DFT results

1. tetragonal Ti-Mo compound TiMo2 [I4/mmm]: PBEsol DOS near EF (about ±0.2 eV) 0.759 states/eV per atom, Fermi velocity averaged over the Fermi surface 5.011 10⁵ m/s, Voigt–Reuss–Hill shear modulus 94.27 GPa, isotropic Young's modulus in the Voigt–Reuss–Hill (VRH) scheme 246.0 GPa, elastic stiffness coefficient c11 412.9 GPa, elastic stiffness coefficient c12 106.8 GPa
2. rock-salt ZrC [Fm-3m]: PBEsol bulk elastic modulus 237 GPa [experimental value: bulk modulus 220 GPa (single crystal, 298 K)]
3. LiPd7 [Fm-3m]: PBEsol calculated density 10.96 g/cc, nearest-neighbor distance averaged over all atoms 2.721 Å, cell length a 7.695 Å, average nearest-neighbor distance at the 12-coordinate Pd site 2.721 Å
4. ZB InP, +1.5% equibiaxial strain in (001): GW (G0W0@LDA) computed band gap Eg 1.06 eV [experimental value: InP (F-43m): band gap 1.3 eV (p-type)]
5. tetragonal Ti-Rh-Co-Al compound TiRhCoAl [P4mm]: PBE average volume per atom 13.4 Å³/atom
6. tetragonal SiO2 [I41/amd]: revPBE relative energy (rutile phase = 0) 52.33 meV/atom
7. alpha-Ti: PBE bulk resistivity × MFP, basal plane 12.34 10⁻¹⁶ Ω m², (ρλ)_c 9.857 10⁻¹⁶ Ω m²
8. cubic BN [F-43m], -1% equibiaxial strain in (001): GW (G0W0@PBE) computed band gap Eg 5.94 eV [experimental value: unstrained BN (cubic, F-43m): band gap 6.5 eV]
9. hexagonal La-Cu compound LaCu2 [P6/mmm], at 5 GPa: optB88-vdW lowest zone-center optical phonon frequency (negative if imaginary) 120.6 1/cm
10. tetragonal AgInTe2 (silver indium telluride) [I-42d]: PBEsol cell length a 6.431 Å, c lattice constant 12.77 Å, calculated density 6.011 g/cc, nearest-neighbor distance averaged over all atoms 2.762 Å, average distance from In to its 4 nearest neighbors 2.811 Å [experimental value: a = 6.42, c = 12.59 Å (chalcopyrite, 298 K), density 6.12 g/cm³ (chalcopyrite, X-ray)]
11. trigonal PdTe2 (palladium telluride) [P-3m1], +1.6% equibiaxial strain in (0001): WC average volume per atom 24.8 Å³/atom [experimental value: unstrained PdTe2 (P-3m1): volume 23.90 Å³/atom (113 K, diffraction)]
12. hexagonal TaNb2N3 (tantalum niobium nitride) [P-6m2]: r2SCAN formation energy from the elements -1.33 eV per atom
13. rock-salt YSe [Fm-3m], +2% biaxial strain in the (001) plane, other dimensions held: PBEsol bulk resistivity at room temperature 44.9 μΩ cm
14. wurtzite SiGe [P63mc]: PBE average volume per atom 22.1 Å³/atom
15. ScInN2 [R-3m]: PBEsol electron effective mass 0.69 mₑ
16. trigonal ordered Hg0.5Zn0.5S [P3m1]: Stillinger-Weber (force field) bulk elastic modulus 87 GPa
17. TiWAl2 [P4/mmm]: r2SCAN (remark: without LO-TO splitting) highest Γ-point phonon frequency 320 1/cm
18. rock-salt RbCl: PBEsol isotropic Poisson ratio (VRH) 0.283, isotropic aggregate VP 3.109 km s⁻¹, polycrystalline transverse sound velocity 1.710 km s⁻¹, Debye temperature from elastic constants 173.4 K [experimental value: Poisson's ratio 0.297 (isotropic average of measured elastic constants), longitudinal speed of sound 3.08 km/s (298 K), transverse speed of sound 1.65 km/s (298 K), Debye temperature 157 K (NaCl type, diffraction, from X-ray Debye-Waller factors)]
19. CdCl2 [Pnnm]: LDA bulk elastic modulus 45 GPa
20. L10 AuCu, at 9 GPa: PET-OMAD-S (machine-learned potential) (remark: without LO-TO splitting) highest Γ-point phonon frequency 227 1/cm
21. hexagonal ordered Ta0.5Nb0.5N [P-6m2]: LDA average volume per atom 10.5 Å³/atom
22. tetragonal TiNbC2 (titanium niobium carbide) [P4/mmm], (1+1) SL: PBE average volume per atom 10.8 Å³/atom
23. orthorhombic TaNbCN [Pmm2]: PBEsol bulk elastic modulus 322 GPa
24. zinc-blende HgTe, at 4 GPa: HSE06 computed band gap Eg 0.15 eV [experimental value: HgTe (F-43m) at ambient pressure: band gap 0.0 eV (300 K)]
25. cubic NaSbF6 [Fm-3m], under uniaxial strain of +3% in the [111] direction: HSE06@PBE computed smallest direct gap 7.693 eV
26. zinc-blende AlAs, -0.75% equibiaxial strain in (001): PBEsol average volume per atom 22.7 Å³/atom [experimental value: unstrained AlAs (F-43m): volume 22.67 Å³/atom (diffraction)]
27. rhombohedral HfWMoC2 (hafnium tungsten molybdenum carbide) [R3m]: LDA DOS near EF (about ±0.2 eV) 0.669 states/eV per atom
28. antifluorite Rb2Se [Fm-3m]: GLLB-SC electron effective mass 0.40 mₑ
29. rhombohedral ordered AlP0.75As0.25 [R3m]: LDA formation energy from the elements -0.56 eV per atom
30. hexagonal NbVN2 (niobium vanadium nitride) [P-6m2]: optB86b-vdW average volume per atom 9.6 Å³/atom
31. rhombohedral NaInS2 (sodium indium sulfide) [R-3m]: LDA (VWN) computed band gap Eg 1.65 eV [experimental value: band gap 2.3 eV]
32. C54 TiSi2: PBEsol DOS near EF (about ±0.2 eV) 0.367 states/eV per atom, Voigt–Reuss–Hill shear modulus 120.4 GPa, isotropic Young's modulus in the Voigt–Reuss–Hill (VRH) scheme 286.1 GPa, isotropic Poisson ratio (VRH) 0.189, isotropic aggregate VP 8.667 km s⁻¹, polycrystalline transverse sound velocity 5.369 km s⁻¹ [experimental value: shear modulus 116.9 GPa (single crystal, Hill average of Nakamura's measured elastic constants), Young's modulus 270 GPa (orthorhombic), Poisson's ratio 0.188 (single crystal, Hill average of Nakamura's measured elastic constants), longitudinal speed of sound 8.629 km/s (single crystal, Hill average of Nakamura's measured single-crystal elastic constants), transverse speed of sound 5.34 km/s (at room temperature, from the elastic constants, on a single crystal)]